Calculated properties

Crystal & Space group & Functional & Result & lab value \\
\hline
RbTaMoO$_{6}$ & No. 1 & r2SCAN, of the electrons alone, at long wavelengths & refraction index 2.088; Δn 0.073 & - \\
AlB2-type ScB2 & P6/mmm & r2SCAN meta-GGA & V/N 10 Å³ per atom & volume 10.08 Å³/atom (diffraction) \\